| compound | symmetry | method | remark | result | measured |
|---|---|---|---|---|---|
| hcp Li | - | PBE | - | mean atomic volume 20.3 Å3/atom | volume 21.34 Å³/atom (78 K, diffraction) |
| Ca₂IP | R3̄m | WC | doubtful: it includes the strain energy of another functional's geometry | formation energy -1.53 eV atom⁻¹ | - |